DFT results

DFT (PBEsol) predicts that Pb7S5Te2 (#12) has a bulk modulus B0 of 53 GPa. PET-OMat-S (machine-learned potential) gives VNbC (P3m1) a bulk modulus B0 of 205 GPa. DFT-LDA predicts that ordered W0.5Mo0.5Se2 (#187) has a bulk modulus B0 of 55 GPa. PET-OMat-S (machine-learned potential) predicts that ceria (CeO2) (#225) has a bulk modulus B0 of 174 GPa. Experiment gives it a bulk modulus of 220 GPa (powder, high-pressure synchrotron X-ray diffraction). MACE-MPA-0 (machine-learned potential) predicts that RbMgBO3 (#194) has a bulk modulus B0 of 89 GPa. SevenNet-0+D3(BJ) (machine-learned potential) gives Hf2ZrSnS8 (#121) a bulk modulus B0 of 105 GPa. DFT (PBEsol) gives fcc Li a bulk modulus B0 of 14 GPa. In the lab, Li (Im-3m) shows a bulk modulus of 11.6 GPa (300 K). DFT (PBEsol) gives ZrGeO4 (#14) a bulk modulus B0 of 214 GPa. Experimentally, ZrGeO4 (I41/a) has a bulk modulus of 238 GPa.